formula	space group	case	method	remark	result	experiment
ordered Sn0.125Si0.875	Amm2	+2% (001) biaxial strain	WC	doubtful: the gap is so narrow that the bands may be crossed or inverted	theoretical minimum direct band gap 0.257 eV	-
Cs2CdSnBr5Cl	Amm2	-	MACE-MPA-0 (machine-learned potential)	-	formation energy from the elements -1.42 eV per atom	-
ordered Ge0.25Si0.75	P3m1	-1.2% (0001) biaxial strain	DFT-PBEsol	without LO-TO splitting	highest Γ-point phonon frequency 504 cm⁻¹	Ge0.25Si0.75 (diamond-type random alloy, Fd-3m): highest zone-centre phonon 502 cm⁻¹ (film, 300 K, Raman scattering)
ordered NiGe0.25Si0.75	Pm	-	DFT-PBEsol	without LO-TO splitting	highest Γ-point phonon frequency 401 cm⁻¹	-
β-Ga2O3	C2/m	-	DFT-PBEsol	-	Ga-site bond distance averaged over the first neighbor shell 1.942 angstrom	-
ordered CdS0.75Se0.25	P3m1	-	Stillinger-Weber (force field)	-	mean atomic volume 25.5 Å^3/atom	-
hexagonal close-packed Ir	-	-	DFT-PBEsol	-	volumetric mass density 22.62 g/cm^3; mean nearest-neighbor separation 2.705 angstrom; length of lattice vector a 2.720 angstrom; unit cell dimension c 4.404 angstrom; Ir-site bond length averaged over the 12 nearest neighbours 2.712 angstrom	Ir (fcc, Fm-3m): density 22.5 g/cm³ (293 K)
face-centered cubic Pb	-	-	PBEsol+SOC	-	incompressibility 46 GPa	bulk modulus 46 GPa (fcc)
yttrium scandium aluminum nitride YSc2Al3N6	C2/m	+2% (001) biaxial strain	DFT-PBEsol	-	hole conductivity effective mass (directional harmonic mean) 0.462 m0; strain energy 11.64 meV/atom; mean in-plane stress σ∥ (positive = tensile) 8.670 GPa	-
33R-SiC	-	uniaxial [1-100] strain of -2%	PET-OMat-S (machine-learned potential)	-	mean atomic volume 10.3 Å^3/atom	unstrained SiC (P3m1): volume 10.34 Å³/atom (diffraction)
ordered Mg0.5Zn0.5Te	R-3m	-	vdW-DF-C09	-	DOS near EF (about ±0.2 eV) 0.231 states/eV per atom; average Fermi velocity 4.298 10⁵ m/s	-
GeSi3O8	Cmmm	+1.5% biaxial strain in the (001) plane	DFT-PBE	-	theoretical minimum direct band gap 3.568 eV	-
B2 CoAl	Pm-3m	+2% biaxial (001) strain at constant perpendicular cell length	EAM (force field)	-	strain energy 7.574 meV/atom; mean in-plane stress σ∥ (positive = tensile) 4.189 GPa	-
ordered CuIn0.5Ga0.5O2	P-3m1	-	WC	doubtful	hole conductivity effective mass (directional harmonic mean) 2.922 m0	-
zinc tin oxide ZnSnO3	C2/m	uniaxial [010] strain of +2.4%	DFT-r2SCAN	-	strain energy 4.983 meV/atom; uniaxial stress σ (positive in tension) 5.433 GPa	-
hafnium nitride HfN	P63/mmc	pressure: 10 GPa	DFT-PBE	doubtful	average Fermi velocity 5.164 10⁵ m/s	-
intermetallic Fe2CoPt	Pmmm	-	EAM (force field)	without LO-TO splitting	highest Γ-point phonon frequency 281 cm⁻¹	-
intermetallic TiTaMoCo9	P4mm	-	DFT-PBEsol	-	mean atomic volume 11.2 Å^3/atom	-
HfGeSi2O8	Imm2	+1% (001) biaxial strain	GLLB-SC	-	CBM effective mass 0.42 m0	-
aluminum gallium oxide AlGaO3	R3c	-	HSE06@PBE	-	theoretical bandgap 5.69 eV	AlGaO3 (alloy, R-3c): band gap 6.45 eV (film, XPS energy-loss onset)
GeSiN2O	Cc	uniaxial [010] strain of -1%	BLYP	-	CBM effective mass 0.51 m0	-
strontium ruthenium oxide SrRuO3	I4/mcm	+1.5% biaxial (001) strain at constant perpendicular cell length	DFT-PBEsol	-	mean nearest-neighbor separation 2.103 angstrom; minimum first-shell coordination distance d_min of Sr 2.562 angstrom; largest Sr–ligand distance in the first coordination shell 3.041 angstrom	-
niobium phosphide NbP	I41md	-3% (001) biaxial strain	r2SCAN+rVV10	-	mean atomic volume 15.5 Å^3/atom	-
ordered GaP0.8As0.2	R3m	-	DFT-PBEsol	-	mean atomic volume 20.6 Å^3/atom	-